Y2NbVO8 [I-4] | DFT-PBEsol | atomic volume 11.9 A^3/atom
Fe2Ni3Ag [P4/mmm] | DFT-PBEsol | atomic volume 11.7 A^3/atom
CuGaAl [F-43m] | DFT-PBEsol | atomic volume 15.5 A^3/atom
Al5C3N [P63mc], +1% [11-20] uniaxial strain | DFT-PBEsol | atomic volume 11.4 A^3/atom; vs expt.: unstrained Al5C3N (P63mc): volume = 11.22 Å³/atom (diffraction)
ScCo4Zn [F-43m], +1.5% uniaxial strain along [111] | DFT-r2SCAN | atomic volume 12.9 A^3/atom
Hf4InSnN2 [P-6m2] | PET-OMat-S (machine-learned potential) | atomic volume 16.9 A^3/atom
NaMg2AlS4 [I-42m], (100) biaxial strain, ε = +2.4% | r2SCAN+D3(BJ) | atomic volume 22.7 A^3/atom
rock-salt indium(II) selenide | DFT (LDA) | atomic volume 23.9 A^3/atom